With DFT-PBEsol, we obtain for cubic KFeO₃ in #221 (all spins aligned parallel) a volume of 10.8 Å³/atom. Calculations on SrAuNiBiSb in P4/nmm with DFT (r2SCAN) yield a volume of 23.8 Å³/atom. Calculations on monoclinic ordered Zr₀.₆Ti₀.₄Se₂ in #12 with rev-vdW-DF2 yield a volume of 23.7 Å³/atom. With PET-OMAD-S (machine-learned potential), we obtain for orthorhombic InSbTe₂ in #74 a volume of 30.0 Å³/atom. With PET-MAD-S 1.6+D3(BJ) (machine-learned potential), we obtain for monoclinic Cu₄Cd₂Ge₂SeSTe₆ in #8 (+3% (001) biaxial strain) a volume of 27.1 Å³/atom. Calculations on cubic Mg₄Ir₃RhPt₄Zn₄ in #215 with DFT-PBEsol yield a volume of 14.1 Å³/atom. With HISS, we obtain for tetragonal MnGe₄S₅ in #79 (remark: not the ground state) a volume of 21.3 Å³/atom. Calculations on monoclinic SnBi₄S₇ in #8 (-1.5% strain applied along the [100] axis) with DFT-PBEsol yield a volume of 24.9 Å³/atom. Calculations on rhombohedral VWTa₂C₄ in #166 with MACE-MPA-0 (machine-learned potential) yield a volume of 10.5 Å³/atom. Calculations on AlSiGe2C3N in Pm with DFT-PBEsol yield a volume of 11.2 Å³/atom. Calculations on Fe6Pt5Ni in Immm (-1% biaxial strain in the (100) plane) with DFT (r2SCAN) yield a volume of 13.4 Å³/atom. With DFT-PBEsol, we obtain for tetragonal RhCd₃Cu₄ in #139 (remark: doubtful) a volume of 14.6 Å³/atom. Calculations on LiRhCo2C in P4/mmm with DFT-PBEsol yield a volume of 10.8 Å³/atom. Calculations on tetragonal Zr₃MoC₄ in #139 with HISS yield a volume of 12.0 Å³/atom. Calculations on Pt7Ge in Fm-3m (+2% uniaxial strain along [110]) with DFT-PBEsol yield a volume of 15.0 Å³/atom. With MS2, we obtain for tetragonal Pt₃Ni₃PdSi₂ in #119 (at 6 GPa) a volume of 14.1 Å³/atom. With CAM-B3LYP, we obtain for tetragonal Ag₂HgSiSe₄ in #121 a volume of 26.3 Å³/atom. Calculations on triclinic W₆Mo₃Cr₃C₇N₅ in #1 (+1% (001) biaxial strain) with DFT-PBEsol yield a volume of 9.8 Å³/atom. With SevenNet-0+D3(BJ) (machine-learned potential), we obtain for trigonal SrRhO₆Cl in #149 a volume of 13.4 Å³/atom. Calculations on cubic Sc₄GeTe₃ in #221 with PET-MAD-S 1.6 (machine-learned potential) yield a volume of 24.4 Å³/atom. Calculations on orthorhombic HgBrI in #36 (at 2 GPa) with HSE06+D3 yield a volume of 32.9 Å³/atom. Calculations on CuAg4Zn4 in I4/mmm with HISS yield a volume of 15.6 Å³/atom. With r2SCAN+D3(BJ)-ATM, we obtain for trigonal Zr₂TiS₂Se₄ in #156 (+2% (0001) biaxial strain) a volume of 24.3 Å³/atom. With PET-MAD-S 1.6+D3(BJ) (machine-learned potential), we obtain for monoclinic sulphur in #15 a volume of 24.7 Å³/atom. When S (Fddd) is measured, the volume is 25.52 Å³/atom (diffraction).